Computed values

Q: What does LDA give for Ba2ZrHfO6 in P4/mmm, #123?
A: The heat of formation is -3.9 eV/atom.

Task: estimate the PBEsol result for Mo3Ru3Al5 in Cm, #8 ((001) in-plane biaxial strain of +2.4%).
Answer: length of lattice vector a 9.010 Å, b-axis length 3.957 Å, c-axis length 9.481 Å, density 7.403 g/cm3, mean NN distance 2.581 Å and shortest Ru–X distance (X in the first shell) 2.519 Å

Q: What does PET-OMat-S (machine-learned potential) give for GdNi2 in Fd-3m, #227?
A: The heat of formation is -0.4 eV/atom.

Q: What does r2SCAN give for TaSi4C5 in Imm2 (remark: doubtful: it includes the strain energy of another functional's geometry)?
A: The heat of formation is -0.1 eV/atom.

Task: estimate the PBE+U result for CsK2Cr2F9 in P-62c, #190.
Answer: heat of formation -3.1 eV/atom

Task: estimate the PBE result for Si5Ge4Sn in R3m, #160 (+1.6% biaxial (0001) strain at constant perpendicular cell length).
Answer: mean NN distance 2.446 Å, shortest Si–X distance (X in the first shell) 2.377 Å and distance from silicon to the furthest atom in its first coordination sphere 2.480 Å

Experimentally, Cu (Fm-3m) has a volume of 11.50 Å³/atom (diffraction).
Task: estimate the r2SCAN result for fcc Cu.
Answer: volume per atom 11 Å3/atom

Task: estimate the LAK result for Pd3Ge in Pm-3m, #221.
Answer: mean carrier speed at the Fermi energy 2.536 10⁵ m/s

Task: estimate the PBE+D3(BJ) result for Au5HCl4 in I4/mmm, #139.
Answer: heat of formation 0.0 eV/atom

Q: What does SCAN give for Ga2AlP2As in P3m1, #156 (under 6 GPa)?
A: The volume per atom is 20 Å3/atom.

Task: estimate the SevenNet-0 (machine-learned potential) result for NdY2O4Cl in P4/mmm, #123 (remark: without LO-TO splitting).
Answer: ω_max(Γ) 520 1/cm

Task: estimate the PBEsol result for K2H2OS in Pm.
Answer: mean first-shell distance at the K site 3.042 Å